Simulation summary

[DFT (PBEsol)] wurtzite CdS, [11-20] axis strained uniaxially by +1% (remark: without LO-TO splitting): top optical phonon = 295 cm⁻¹ [experimental value: CdS (F-43m): highest zone-centre phonon 246 cm⁻¹ (film, 4.1 nm, 100 K, in situ resonant Raman)]
[PBE0@PBE] rhombohedral AlInO₃ in R3c, (0001) biaxial strain, ε∥ = +4.5%, ε⊥ = 0: theoretical band gap = 3.87 eV